At the TPSS level, C1 N1 Zr4 (Cmmm, no. 65) (-2% biaxial strain in the (010) plane) shows a DOS within ~0.2 eV of EF of 0.617 states/eV per atom, a total energy per atom referenced to zero strain of 16.01 meV per atom and a mean in-plane stress σ∥ (positive = tensile) of -7.870 GPa.
At the HSE06 level, Bi4 Ga2 In5 P3 (R3m, no. 160) shows a theoretical band-gap energy of 0.0 eV.
According to HSE06, Ba2 Br1 Cl1 H2 O2 (P3m1, no. 156) (on the lattice of Sr2H2O2ClBr) has a theoretical band-gap energy of 6.3 eV.
According to LDA, Au1 In1 Zn1 (F-43m, no. 216) has a DOS within ~0.2 eV of EF of 0.329 states/eV per atom and a mean carrier speed at the Fermi energy of 12.85 10⁵ m/s.
At the r2SCAN level, Al1 Pt3 Sc2 (R-3m, no. 166) shows a ΔEf of -1.2 eV per atom.
According to r2SCAN, Cd1 Hg1 Te4 Zn2 (Cm, no. 8) (+2% uniaxial strain along [100]) has a total energy per atom referenced to zero strain of 2.416 meV per atom and a uniaxial stress (+ tensile, − compressive) of 1.222 GPa.
At the GFN1-xTB (tight binding) level, omega-Ti (+2.4% uniaxial strain along [1-100]) shows a total energy per atom referenced to zero strain of 5.576 meV per atom and a uniaxial stress (+ tensile, − compressive) of 3.231 GPa.
According to PBEsol, Ba2 F6 Zn1 (P-3m1, no. 164) (+1.5% uniaxial strain along [0001], other dimensions held) has a total energy per atom referenced to zero strain of 1.174 meV per atom and a uniaxial stress (+ tensile, − compressive) of 1.720 GPa.
Experiment gives unstrained Rh1 Sn2 (I4/mcm) a volume of 19.37 Å³/atom (diffraction). At the r2SCAN level, Rh1 Sn2 (I4/mcm, no. 140) (+2% biaxial strain in the (001) plane) shows a mean atomic volume of 20 Å^3/atom.
According to r2SCAN+D3(BJ)-ATM, C4 Cu1 Ga1 N3 P1 (R3m, no. 160) (remark: doubtful: the cell and its end members may not have kept one structure) has an enthalpy of mixing ΔH_mix from the P-43m end members CuGaC4N4 and CuGaC4P4 of -34.32 meV per atom.
At the AM05 level, ordered Mg0.75Cd0.25O (Cmmm, no. 65) shows a mean atomic volume of 11 Å^3/atom.
According to PET-OMat-S+D3(BJ) (machine-learned potential), Ag2 Hg1 O4 (I4_1/a, no. 88) has a wavenumber of the lowest-lying optical phonon at the Brillouin zone centre (negative if imaginary) of 60.76 cm-1, an average lattice thermal conductivity at 300 K of 3.715 W/m-K, a phonon thermal conductivity κph in the plane normal to c at 300 K of 3.757 W/m-K, a κL,c(300 K) of 3.631 W/m-K and an isotopically pure lattice thermal conductivity κ_pure at 300 K, averaged over x, y and z of 3.729 W/m-K.